Computed values

[DFT (PBEsol)] (001)-oriented MoCr2Ge6 surface (space group C222), 20.0 Å slab (remark: doubtful): work function Φ = 4.50 eV
[DFT (LDA)] (100)-oriented In2GaN3 surface (space group Cmc21), 5.2 Å slab (remark: doubtful: it includes the strain energy of another functional's geometry): surface energy = 1.80 J/m2
[DFT (PBEsol)] Ta2WCo9 (space group R-3m), (0001) surface, 18.4 Å film: computed bandgap energy = 0.00 eV
[MACE-MPA-0 (machine-learned potential)] HfTi2N3 (space group P-3m1): bulk elastic modulus = 255 GPa
[DFT (LDA)] Ni (space group Fm-3m): atomic volume = 10.0 Å³ per atom; vs experiment: volume = 10.94 Å³/atom (diffraction)
[PBE+D3] alpha-cristobalite GeO2 (space group P41212): computed E_g (direct) = 3.156 eV; vs experiment: GeO2 (rutile, P42/mnm): band gap = 4.68 eV
[HSE06@PBE] (111)-oriented cubic SrF2 surface, 6.8 Å slab: computed bandgap energy = 8.25 eV
[DFT (LDA)] Mg4TeSe3 (space group P-43m), Sb substituting for Se, 1 in 12: total magnetization of the cell = 1 Bohr magnetons, largest local magnetic moment (spin contribution) = 0.222 Bohr magnetons